At the DFT-r2SCAN level, the (001) facet of Ir5Rh4 (Immm, #71) (5.7-Å-thick slab) shows a surface energy of 3.04 J/m².
According to r2SCAN+rVV10, a neutral vanadium-site vacancy (v_V) in V3FeGaSe8 (R3m, #160) (26-atom simulation cell, with respect to the elemental phases) (remark: doubtful: it includes the strain energy of another functional's geometry) has a formation energy of 3.14 eV.
According to MACE-MPA-0 (machine-learned potential), Ca substituting for Ba (14-fold site) in Ba3Ag2 (R-3) (1 in 18) has a substitution energy of -0.12 eV.
According to r2SCAN+D3(BJ), a sheet of Ta2TiPt2Se10 (Cm) (2 layers) has a mean distance to the nearest neighbour of 2.521 Å, a height between the outermost atoms of 9.386 Å and a mean spacing of the layers of 5.943 Å.
According to DFT-r2SCAN, the (11-20) surface of MgSn2As2 (R-3m) (8.1 Å film) has an electron affinity of 4.48 eV.
At the DFT (LDA) level, the neutral hydrogen interstitial (H_i) in Ba2Rh (P-3m1, #164) (supercell size: 36 atoms) shows a density of states within about 0.4 eV of the Fermi level of 0.567 states/eV per atom.
According to DFT-PBEsol, the (101) facet of Ti5AlPb2 (I4/mcm, #140) (9.3-Å-thick slab) has a work function of 3.93 eV.
According to DFT-HSE06, the (001) facet of BaAg4As2 (P42/mnm, #136) (8.6-Å-thick slab) has a theoretical band gap of 0.00 eV.
At the DFT-r2SCAN level, a neutral manganese-site vacancy (V_Mn) (site 2 of 2) in C14 NbMn2 (supercell size: 36 atoms) shows a density of states within about 0.4 eV of the Fermi level of 1.291 states/eV per atom.
At the DFT-PBEsol level, a tellurium-for-iodine substitution (Te_I) (site 2 of 2) in EuLaI4 (C2/c, #15) (1 of 16 replaced) (remark: doubtful) shows a density of states within about 0.4 eV of the Fermi level of 0.420 states/eV per atom and a spin polarisation near the Fermi level of 60.61 %.
At the DFT (LDA) level, ordered AlGaSe2Te0.5S0.5 (P1, #1) (remark: doubtful: it includes the strain energy of another functional's geometry) shows an energy of mixing from Ga4Se4TeS and Al4Se4TeS in the Pmm2 structure of 2.011 meV/atom.
Measurements on CuS2 (P21) find a volume of 15.46 Å³/atom (293 K, diffraction). At the PET-OMAD-S (machine-learned potential) level, CuS2 (R-3m) shows a volume of 16.7 Å³ per atom.